DFT results

LDA run on chalcopyrite cadmium tin diarsenide finished: V/N = 27.3 Å^3/atom
HSE06 run on zinc diphosphide (space group Pna2₁, orthorhombic) finished: V/N = 20.0 Å^3/atom [measured: ZnP2 (P43212): volume = 19.82 Å³/atom (diffraction)]
HSE06 run on Al₂Cu₃Mo (space group P4/mmm, tetragonal) finished: mean density of states in a window of roughly ±0.2 eV centred on EF = 0.164 states/eV per atom
PBEsol run on Ni₅Zr (space group Cmmm, orthorhombic) finished: V/N = 11.9 Å^3/atom
SevenNet-l3i5 (machine-learned potential) run on CuCo₃Mo₂ (space group R3̄m, rhombohedral) finished: V/N = 12.3 Å^3/atom
LAK run on ScRhCuZn (space group F-43m) finished: ΔEf = -0.49 eV/atom
PET-OMat-S (machine-learned potential) run on In3BP4 (space group Amm2) finished: ΔEf = 0.00 eV/atom
SCAN+rVV10 run on Sb₂SnSe₅ (space group P1, triclinic), -2.4% isotropic strain within the (001) plane finished: energy relative to the unstrained structure = 2.735 meV/atom, ⟨σ∥⟩ (tension positive) = -0.572 GPa
PET-OMAD-S (machine-learned potential) run on Ga₂AgGe (space group P4/mmm, tetragonal) finished: B0 = 69 GPa
PBEsol run on TiZr₃N₂ (space group Amm2, orthorhombic) finished: V/N = 14.8 Å^3/atom
PBEsol run on Sn₂GeSi₂ (space group R3̄m, rhombohedral) (remark: without LO-TO splitting) finished: highest optical phonon frequency at Γ = 392 cm⁻¹
r2SCAN+rVV10 run on Ag2HfBr4Cl2 (space group C2/m) (remark: doubtful) finished: electron effective mass m* = 0.91 m0
r2SCAN run on Cd3ZnS3Te (space group R3m) (remark: without LO-TO splitting) finished: highest optical phonon frequency at Γ = 273 cm⁻¹
PBEsol+SOC run on B20 AlPt, -0.8% isotropic strain within the (111) plane finished: mean density of states in a window of roughly ±0.2 eV centred on EF = 0.207 states/eV per atom
r2SCAN run on TaV3Mo4 (space group Pmmm) finished: V/N = 14.9 Å^3/atom
PBEsol run on Al₃Ir₂Fe (space group P4/mmm, tetragonal) finished: calculated VBM–CBM gap = 0.00 eV
MACE-MPA-0 (machine-learned potential) run on MoVTi₂N₂ (space group Imm2, orthorhombic) finished: B0 = 200 GPa
r2SCAN run on magnesium telluride (space group R3m, rhombohedral) finished: B0 = 38 GPa
HSE06 run on RhVMo₂ (space group P4/mmm, tetragonal), lattice parameters set to Ta₂VRh values finished: calculated VBM–CBM gap = 0.00 eV
BLYP run on V₂Nb₃Ge (space group Cmmm, orthorhombic) (remark: doubtful: it includes the strain energy of another functional's geometry) finished: ΔEf = -0.02 eV/atom
PBEsol run on YAsO₃ (space group R3m, rhombohedral) finished: V/N = 17.1 Å^3/atom
r2SCAN run on AgAlGeO4 (space group I-4) finished: electron effective mass m* = 0.40 m0
MACE-MPA-0 (machine-learned potential) run on In₃AlMn₄ (space group I4/mmm, tetragonal) finished: V/N = 16.6 Å^3/atom
PBEsol run on TaAu3Zn2 (space group P4/mmm), on the lattice of TaCu3Zn2 finished: room-temperature resistivity = 6.3 micro-ohm cm